When In$_4$BAlAs$_5$P (space group Cm) is calculated with PET-OMat-S (machine-learned potential) (remark: without LO-TO splitting), the highest zone-center phonon is 512 cm-1.

We ran DFT-PBEsol on TaNbBi$_2$ (space group Imm2) (remark: without LO-TO splitting) and found that its highest zone-center phonon is 214 cm-1.

We ran DFT-PBEsol on antifluorite K2PtCl6 (remark: without LO-TO splitting) and found that its highest zone-center phonon is 345 cm-1. In experiments on it, the highest zone-centre phonon is 346 cm⁻¹ (cubic, powder, Raman and INS).

When Ru$_2$PdNiSi$_4$ (space group Pm) is calculated with SevenNet-0 (machine-learned potential) (remark: without LO-TO splitting), the highest zone-center phonon is 360 cm-1.

When Nb$_3$Sb (space group Pm$\bar{3}$n) (under biaxial strain of -3.6% in the (001) plane, other dimensions fixed) is calculated with DFT (LDA) (remark: without LO-TO splitting), the highest zone-center phonon is 291 cm-1. Experimentally, unstrained Nb3Sb (Pm-3n) has a highest zone-centre phonon of 257 cm⁻¹ (single crystal, 283 K, Raman scattering).

We ran DFT-PBEsol on GeZnO$_2$ (space group Pmc2$_1$) (remark: without LO-TO splitting) and found that its highest zone-center phonon is 656 cm-1.

When Li2PtGa (space group F-43m) is calculated with MACE-MPA-0 (machine-learned potential) (remark: without LO-TO splitting), the highest zone-center phonon is 393 cm-1.

We ran DFT-PBE on In$_2$GaAs$_2$Sb (space group P$\bar{3}$m1) (ε$_{biax}$ = -2.4% in the (0001) plane) (remark: without LO-TO splitting) and found that its highest zone-center phonon is 128 cm-1.

We ran DFT-PBEsol on ScSbO$_4$ (space group I$\bar{4}$) (remark: without LO-TO splitting) and found that its highest zone-center phonon is 897 cm-1.

We ran PET-OMat-S (machine-learned potential) on Cd$_2$SeTe (space group P3m1) (ε$_{biax}$ = -1.6% in the (0001) plane) (remark: without LO-TO splitting) and found that its highest zone-center phonon is 165 cm-1.

We ran PET-OMAD-S (machine-learned potential) on Pd$_2$SeTe (space group P$\bar{6}$m2) (remark: without LO-TO splitting) and found that its highest zone-center phonon is 190 cm-1.

We ran Stillinger-Weber (force field) on Cd$_2$Hg$_2$Se$_3$Te (space group Pm) (remark: without LO-TO splitting) and found that its highest zone-center phonon is 245 cm-1.

When YScN$_2$ (space group P4/mmm) is calculated with DFT (LDA) (remark: without LO-TO splitting), the highest zone-center phonon is 541 cm-1.

When Zn$_2$SeTe (space group P3m1) (ε$_{biax}$ = -0.5% in the (11$\bar{2}$0) plane) is calculated with PBE+D3 (remark: without LO-TO splitting), the highest zone-center phonon is 215 cm-1.

When MgCdCu$_2$O$_4$ (space group Pm) is calculated with MACE-MPA-0 (machine-learned potential) (remark: without LO-TO splitting), the highest zone-center phonon is 500 cm-1.

When As$_3$Sb (space group Pm) (at p = 2 GPa) is calculated with PET-OMAD-S+D3(BJ) (machine-learned potential) (remark: without LO-TO splitting), the highest zone-center phonon is 203 cm-1.